formula & symmetry & system & functional & remark & computed band gap [eV] & measured \\
\hline
TaW6Mo & R-3m & +6.75% shear strain between [0001] and [1-100] & r2SCAN & - & 0.0 & - \\
AgInSn & #8 & +1% biaxial strain in the (010) plane & revPBE & - & 0.0 & - \\
NaSi$_{2}$N$_{3}$ & #36 & - & HSE06@PBE & - & 5.7 & - \\
sulvanite Cu3NbS4 & P-43m & - & GW (G0W0@PBE) & - & 2.6 & - \\
Ni$_{2}$ZnPb & #225 & on the lattice of Ni2ZnGe & PBE & - & 0.0 & - \\
ordered Cd$_{0.75}$Zn$_{0.25}$Se$_{0.25}$Te$_{0.75}$ & #160 & - & SCAN & - & 0.7 & - \\
D03 Fe$_{3}$Ga & #225 & spins alternating (110) planes & revPBE & - & 0.0 & - \\
Sr2HfRuO6 (strontium hafnium ruthenium oxide) & C2/m, monoclinic & +3% isotropic strain within the (001) plane & r2SCAN & - & 0.0 & - \\
HgAl$_{5}$ & #187 & on the lattice of HgGa5 & PBEsol & - & 0.0 & - \\
Bi2PbTiO6 & Pmm2 & - & PBE0 & - & 3.1 & - \\
SrHF & #216 & -1.5% biaxial strain in the (001) plane & GW (G0W0@PBE) & - & 7.4 & - \\
rhombohedral AgBiSe$_{2}$ & #166 & - & PW91 & doubtful: the gap is so narrow that the bands may be crossed or inverted & 0.1 & AgBiSe2 (P-3m1): band gap = 0.6 eV (at an unstated temperature) \\